Simulation summary

CdGa2Se2Te2 in C2 by PET-OMAD-S (machine-learned potential) → volume 28.3 Å³ per atom
HfPdNiGa in F-43m by SCAN → volume 14.7 Å³ per atom
Tl$_2$HSBr in P2$_1$/m, No. 11, +1% uniaxial strain along [100] by r2SCAN → volume 27.3 Å³ per atom
V$_3$W$_2$ in Fmmm, No. 69 by GAM → volume 14.4 Å³ per atom
HgIn2PbCl4 in C2/m by SOGGA → volume 27.6 Å³ per atom
NbMo$_3$Al$_4$ in Pm, No. 6 by HSE12+SOC → volume 15.4 Å³ per atom
rhombohedral ZnIn$_2$S$_4$ by rVV10 → volume 23.8 Å³ per atom; vs experimental value: volume = 22.65 Å³/atom (diffraction)
CsKH$_2$ in R3m, No. 160 by r2SCAN → volume 26.9 Å³ per atom
MgTiPdIn in P4mm, No. 99 by PET-OMat-S (machine-learned potential) → volume 18.6 Å³ per atom
InAl6P7 in R3m by r2SCAN → volume 21.2 Å³ per atom
LaZrN2 in R-3m by r2SCAN → volume 14.6 Å³ per atom
HfNb$_5$Au$_2$ in P$\bar{4}$m2, No. 115 by r2SCAN → volume 18.1 Å³ per atom
Sc$_6$Se$_3$Te$_2$O in C2/m, No. 12 by PBEsol → volume 19.8 Å³ per atom
LuCoIn5 in P4/mmm by MS1 → volume 21.3 Å³ per atom
Na$_2$AcLuTe$_4$ in P2/m, No. 10 by MN15 → volume 33.4 Å³ per atom
In$_2$Ga$_3$As$_4$Sb in R3m, No. 160 by r2SCAN → volume 26.3 Å³ per atom